Ti₂ZnSn intermetallic in Pmmm
functional: PBEsol
E_f: -0.30 eV atom⁻¹

bismuth telluride Bi₂Te₃, 2D slab
functional: PBEsol+D3(BJ)
computed smallest direct gap: 1.261 eV

PbSi6C7 in R3m, -1% biaxial strain in the (0001) plane
functional: PBEsol
perpendicular strain ε⊥ along the (0001) normal: 0.257 %

scandium indium aluminum nitride Sc₃InAl₂N₆ in Cm, +1.5% biaxial strain in the (001) plane, other dimensions held
functional: LDA
computed smallest direct gap: 1.139 eV

1T-TaS₂
functional: PBEsol
density of states within about 0.2 eV of the Fermi energy: 0.468 states/eV per atom
⟨vF⟩: 5.579 10⁵ m/s

ZnSiPBi in R3m, at 1.5 GPa
functional: PBE
length of lattice vector a: 4.014 Å
c-axis lattice parameter: 21.00 Å
density: 5.668 g cm⁻³
average nearest-neighbor distance: 2.435 Å
shortest P nearest-neighbour distance: 2.328 Å
longest P–X distance (X = first-shell neighbor): 2.412 Å

B₂AlSb₃ in I4̄m2
functional: PBEsol
elastic stiffness coefficient c33: 146.5 GPa
elastic stiffness coefficient c44: 57.18 GPa
isotropic Poisson ratio (VRH): 0.240
theoretical Vickers hardness (Hv, empirical model): 7.747 GPa
longitudinal acoustic velocity (polycrystalline average): 5.296 km s⁻¹
transverse wave speed cT in a polycrystalline solid: 3.095 km s⁻¹

ZrO2 in P42/nmc, -0.5% uniaxial strain along [001]
functional: HSE06@PBE
computed VBM–CBM gap: 6.05 eV
measured: unstrained ZrO2 (tetragonal, P42/nmc): band gap = 5.8 eV

C54 TiSi₂, -1.5% uniaxial strain along [100]
functional: MACE-MPA-0 (machine-learned potential)
volume per atom: 13.9 Å3/atom
measured: unstrained TiSi2 (Fddd): volume = 14.14 Å³/atom (diffraction)

LaMg₂Te₃F in P6̄m2, +0.8% biaxial strain in the (0001) plane
functional: PBEsol
strain energy: 1.222 meV/atom
mean in-plane stress (negative in compression): 1.040 GPa

hafnium titanium germanide HfTiGe₂ in R3̄m
functional: PBE
length of lattice vector a: 3.783 Å
c-axis lattice parameter: 18.17 Å
density: 8.220 g cm⁻³
average nearest-neighbor distance: 2.633 Å

FeCoNi in I4mm, +2% biaxial strain in the (100) plane
functional: EAM (force field)
strain energy: 7.660 meV/atom
mean in-plane stress (negative in compression): 5.299 GPa

delafossite InAgO₂ in R3̄m
functional: r²SCAN+rVV10
volume per atom: 14.6 Å3/atom
measured: volume = 14.63 Å³/atom (diffraction)

Ge₂Bi₂Te₅ in Cm, -2% biaxial strain in the (010) plane
functional: PBEsol
strain energy: 7.312 meV/atom
mean in-plane stress (negative in compression): -1.935 GPa

LaBiAl2O6 in P42/mcm, -1% biaxial strain in the (001) plane
functional: PET-OMat-S (machine-learned potential)
volume per atom: 10.9 Å3/atom

ZrSiO4 in R-3m
functional: PBEsol
density: 5.417 g cm⁻³
average nearest-neighbor distance: 1.952 Å
length of lattice vector a: 3.537 Å
c-axis lattice parameter: 15.56 Å
mean distance between the silicon site and the 8 closest atoms: 2.020 Å
measured: ZrSiO4 (zircon, I41/amd): density = 4.67 g/cm³